Simulation summary

BaCa7F16 (Fm-3m), (100) surface; r²SCAN; γ_surf: 1.1 J m-2
wurtzite CdS (P6₃mc); r²SCAN; mass density: 4.73 g cm⁻³; energy relative to competing phases: -417 meV/atom; crystal binding energy relative to isolated atoms: 2.81 eV/atom; vs observed: density 4.82 g/cm³ (greenockite, hexagonal), cohesive energy 128 kcal/mol
Ba16O15S (Im-3m); r2SCAN0; computed energy gap: 4.2 eV
Zn₆Ni₇Ge₂ (Fd-3m), (110) face; the study of adsorption in HSE06 (starting from r2SCAN's structures); COOH adsorption energy (HSE06): -1.20 eV; HSE06 adsorption energy difference (COOH minus HCOO): 0.433 eV; HCOO adsorption energy (HSE06): -1.64 eV
PtRu₂Ta (P4/mmm); r²SCAN; magnetic moment per atom: 0.0 Bohr magnetons per atom
BeHgTe₂ (I-42d), (102) face; r2SCAN+rVV10; ionisation energy: 5.3 eV
Ga₃Cu₂La (P6/mmm); r²SCAN; average volume per atom: 17 Å^3/atom
Mo₃Ni₂O₈ (P6₃mc), (11-20) face; r2SCAN+U; E_ads(H) on an anion: -0.78 eV
Cu₂AgSbSe₄ (I-42m), interstitial Al atom; the study of a defect (r2SCAN, against HSE06's band edges); mid-gap defect formation energy in the most favourable chemical-potential limit: 2.37 eV
BiGa₂La₅ (I4/mcm); r2SCAN+rVV10; K_0: 44 GPa
Mg3BeSe4 (I-42m); HSE06; computed energy gap: 3.8 eV
GaZnCuSe₃ (I-42d); r2SCAN+rVV10; ΔE_f: -0.6 eV/atom
CuCd2GaTe4 (I-42m), (110) surface; HSE06, as a correction to r2SCAN+rVV10; E_vac − E_VBM (HSE06): 5.41 eV; EA (HSE06, most stable surface): 3.90 eV
SbS (P-3m1); r2SCAN+D4; average volume per atom: 26 Å^3/atom
HfCa₄N₄ (P-1); r2SCAN+rVV10; magnetic moment per atom: 0.0 Bohr magnetons per atom
monoclinic Ga₂Se₃; rev-vdW-DF2; average volume per atom: 25 Å^3/atom; vs observed: volume 24.56 Å³/atom (diffraction)
AlCa₂O₃Cl (P4/nmm); r2SCAN+rVV10; mass density: 3.36 g cm⁻³; energy relative to competing phases: -10 meV/atom; crystal binding energy relative to isolated atoms: 5.83 eV/atom
InCu₆Ge (Pmm2), (001) face; r²SCAN; r2SCAN E_ad(H₂O): -0.43 eV; r2SCAN E_ad(NH₃): -0.73 eV; ΔE_ad(H₂O) − ΔE_ad(NH₃) from DFT with r²SCAN: 0.301 eV
Y₂C₃N₆ (R-3c); HSE06; computed E_g (direct): 5.34 eV; computed band gap with SOC: 5.25 eV; mass density: 2.77 g cm⁻³; energy relative to competing phases: -177 meV/atom
zinc-blende BePo; the study of doping limits (r2SCAN, against HSE06's band edges); n-type doping limit below the conduction band minimum: 0.96 eV; p-type dopability limit above the valence band edge: -0.86 eV
Hf2TiN3 (I4/mmm), interstitial Cl; r²SCAN; relaxation volume of one Cl interstitial: 20.6 Å³; change in total magnetization of the cell upon insertion of one Cl atom: 0.00 Bohr magnetons
CoO2 (C2/m); r2SCAN+U; average volume per atom: 10 Å^3/atom; vs observed: CoO2 (Cm): volume 10.12 Å³/atom (diffraction)
NiV₆Si (Pm-3), (210) face; r²SCAN; electron work function: 4.2 eV
TiNbTe4 (P2/m), (001) surface; r2SCAN+rVV10; electron work function: 4.8 eV